Simulation summary

At the r2SCAN meta-GGA level, Ba2SiO4 in #164 shows a ΔH_f of -3.17 eV per atom. As measured, Ba2SiO4 (Pnma) has a formation enthalpy of -2287.8 kJ/mol (298 K).
At the HSE06 hybrid DFT level, Tl2PdI4 in P21/c shows a theoretical E_g^dir of 1.69 eV.
At the vdW-DF-cx level, rock-salt SnSe in Fm-3m shows a V/N of 26.7 Å3/atom. In experiments on it, the volume is 27.27 Å³/atom (diffraction).
According to r²SCAN+rVV10, VNaF3 in #70 has a crystal density of 3.38 g/cm3 and a crystal binding energy relative to isolated atoms of 4.74 eV per atom.
According to r²SCAN linear response, Monte Carlo, Fe2BaTe4 in #87 has a T_N (linear response) of 369 K.
At the HSE06 hybrid DFT level, RbTlW2O8 in P-3m1 shows a theoretical band-gap energy of 4.95 eV.
At the DFT (PBE) level, IrK2Cl6 in #225 shows a crystal density of 3.26 g/cm3, a formation energy with respect to competing phases of -81 meV atom⁻¹, a crystal binding energy relative to isolated atoms of 3.18 eV per atom and a DOS(E_F) of 0.74 per eV per atom.
According to DFT (PBE), Al2Pt3Ce in #191 has a net spin moment of 0.00 Bohr magnetons per atom.